{"compound": "aluminum nitride", "space_group": "F-43m", "method": "r2SCAN-L", "TO phonon at Γ [cm⁻¹]": 662, "observed": "zone-centre TO phonon = 655 cm⁻¹ (zincblende)"}
{"compound": "CsHoZnTe3", "space_group": "Cmcm", "system": "on the r2SCAN+rVV10 structure", "method": "r2SCAN0", "remark": "4f levels left out", "computed least direct gap [eV]": 2.99, "observed": "band gap = 2.12 eV (approximate value)"}
{"compound": "hexavanadium tridecaoxide", "space_group": "C2/m", "method": "PBE+D3", "volume [Å³ per atom]": 11.4, "observed": "volume = 11.49 Å³/atom (diffraction)"}
{"compound": "X2-yttrium orthosilicate", "method": "HSE06+D3", "formation energy [eV per atom]": -3.60, "observed": "formation enthalpy = -2868 kJ/mol, or -3.716 eV/atom (high-temperature drop solution calorimetry)"}
{"compound": "C16 NiZr₂", "method": "rev-vdW-DF2", "magnetic moment [μB per atom]": 0.00}
{"compound": "monoclinic gallium telluride", "space_group": "C2/m", "method": "r2SCAN+D4", "lattice constant a [Å]": 17.701, "lattice constant b [Å]": 4.086, "lattice constant c [Å]": 10.586, "cell angle β [degrees]": 105.65, "observed": "a = 17.404, b = 4.077, c = 10.456 Å (on the paper's own axes)"}
{"compound": "PbVO₅SeF", "space_group": "Pbca", "method": "r2SCAN", "formation energy [eV per atom]": -1.86}
{"compound": "TbPO4", "space_group": "I41/amd", "method": "rev-vdW-DF2", "isotropic shear modulus [GPa]": 61.8, "isotropic Young's modulus [GPa]": 163, "isotropic Poisson's ratio": 0.317, "elastic constant C11 [GPa]": 279, "elastic constant C12 [GPa]": 29.7, "elastic constant C13 [GPa]": 96.8}
{"compound": "cubic perovskite potassium manganese fluoride", "space_group": "Pm-3m", "method": "RPBE", "spin moment of Mn [μB]": 4.21, "observed": "ordered moment = 5.1 μB (perovskite, for Mn, neutron diffraction)"}
{"compound": "barium zinc tungstate", "space_group": "Fm-3m", "method": "r2SCAN", "computed band gap [eV]": 3.43}
{"compound": "C14 TiCr2", "space_group": "P63/mmc", "method": "r2SCAN, at 300 K with vibrations", "volume [Å³ per atom]": 13.3, "observed": "volume = 14.05 Å³/atom (diffraction)"}
{"compound": "Cr₂K₃P₃S₁₂", "space_group": "P2₁/c", "method": "vdW-DF-cx", "remark": "it relaxed far from the starting structure", "lattice constant a [Å]": 9.689, "lattice constant b [Å]": 12.003, "lattice constant c [Å]": 19.237, "cell angle β [degrees]": 113.50}